Simulation summary

[rev-vdW-DF2] AuCuBi₂O₂S₂ (space group P-4m2): volume = 17.0 Å³ per atom
[MACE-MPA-0 (machine-learned potential)] beta-plutonium sesquioxide, uniaxial strain ε = +1.2% along [11-20]: volume = 14.8 Å³ per atom [experiment: unstrained Pu2O3 (P-3m1): volume = 15.21 Å³/atom (diffraction)]
[rigid-ion Morse (force field)] BaAl₂SnO₆ (space group P4/mmm), pressurized to 4 GPa: volume = 10.5 Å³ per atom
[DFT (PBEsol)] MgTaCu₄ (space group F-43m): volume = 13.5 Å³ per atom
[r2SCAN meta-GGA] NiVO4 (space group Imma): volume = 9.8 Å³ per atom
[SevenNet-l3i5+D3(BJ) (machine-learned potential)] La₆IrO₁₂ (space group R-3), +3% (0001) biaxial strain: volume = 16.5 Å³ per atom
[HSE06 hybrid DFT] Ru2NiCu2Al5 (space group Cm): volume = 14.3 Å³ per atom
[r2SCAN meta-GGA] calcium ferrite-type CaAl₂O₄ (space group Pnma), +1.5% (001) biaxial strain: volume = 9.6 Å³ per atom [experiment: unstrained CaAl2O4 (P21/c): volume = 12.76 Å³/atom (diffraction)]